According to r2SCAN, cubic Co₂CrAl (Fm3̄m) has a largest atomic moment of 1.54 μB, a magnetisation of 0.77 T, a size of the spin polarisation at Fermi level of 97 % and a lead of parallel spins over the best other order of 33 meV per magnetic atom. Experiment gives it a saturation moment per atom of 0.388 μB.
According to r²SCAN+U+rVV10, monoclinic CaMnInO₄ (C2) has a theoretical band gap of 1.50 eV.
At the PBE level, CsCaAs (P4/nmm) shows a formation energy of -0.87 eV per atom.
According to r2SCAN, Fe3AsH (R-3m) has a density of 7.61 g/cm³, an energy above competing phases of 93 meV/atom, a cohesive energy of 3.80 eV/atom and a states at Fermi level of 0.39 per eV per atom.
According to HSE06, orthorhombic CaCO₃ (P2₁2₁2₁) has a volume of 12.4 Å³ per atom. Experiment gives it a volume of 12.11 Å³/atom (diffraction).
At the r2SCAN level, cubic ZrCo₄Al (F4̄3m) shows a volume of 13.0 Å³ per atom.
At the evGW0 level, monoclinic SrSiO₃ (Cm) shows a theoretical band gap of 7.82 eV.
According to r²SCAN+U, orthorhombic Cs₂TlNiO₄ (Aem2) has a formation energy of -1.14 eV per atom.
At the r2SCAN level, hexagonal TiNiSi (P6̄2m) shows a volume of 12.9 Å³ per atom. Experimentally, TiNiSi (Pnma) has a volume of 13.19 Å³/atom (diffraction).
At the r2SCAN level, tetragonal Cs₂Cu₃CdSe₄ (P4₂/mcm) shows a theoretical band gap of 0.00 eV.
At the r²SCAN+U level, tetragonal CeMo₂O₇ (I4/mmm) shows a formation energy of -2.43 eV per atom.
According to r²SCAN+U+rVV10, rhombohedral KVBr₃ (R3̄c) has a density of 3.89 g/cm³ and an energy above competing phases of 56 meV/atom.
At the r2SCAN level, orthorhombic Zr₅GeSb₃ (Cmcm) shows a theoretical band gap of 0.00 eV.
At the LDA level, orthorhombic HfOsP (Pnma) shows a net magnetic moment of 0.00 μB per atom.
According to r2SCAN, orthorhombic SrCuCrS₃ (Cmcm) has a net magnetic moment of 0.50 μB per atom.
According to LDA against the same mixture, hexagonal Hf₉S (P6̄m2) (compare: mixture) has an energy in LDA above the mixture of its competing phases of 26 meV per atom.
According to HSE06, V2Zn4O (P-3m1) has a theoretical band gap of 0.00 eV.
According to PBE, YAP (YAlO₃) has a formation energy of -3.30 eV per atom. Experiment gives YAlO3 (Pnma) a formation enthalpy of -3.7589 eV/atom (perovskite, 298 K).
At the r2SCAN level, rhombohedral Gd₄Co₃Al₅ (R3̄m) shows a formation energy of -0.35 eV per atom.
At the r2SCAN level, Th3Sn2C (P4/mbm) (no spin) shows a formation energy of -0.53 eV per atom.
According to r²SCAN+U, rhombohedral Rb₃W₂F₉ (R3m) has a theoretical least direct gap of 3.72 eV.
At the r²SCAN, harmonic level, tetragonal Li₂BeCl₄ (I4̄2m) shows a lowest optical phonon at Γ (negative if imaginary) by r2SCAN of 76 cm⁻¹, a highest phonon at Γ without the LO shift by r2SCAN of 543 cm⁻¹, a lowest phonon among the waves that double the cell (negative if imaginary) by r2SCAN of 43 cm⁻¹, a most imaginary phonon (negative, or 0 if there is none) by r2SCAN of 0 cm⁻¹, a top of the phonon spectrum by r2SCAN of 600 cm⁻¹ and a mean phonon frequency by r2SCAN of 254 cm⁻¹.
According to r2SCAN, hexagonal LiB (P6/mmm) has a formation energy of -0.11 eV per atom.
At the r²SCAN+rVV10 level, orthorhombic KH₂AsO₄ (Fdd2) shows a theoretical least direct gap of 4.77 eV.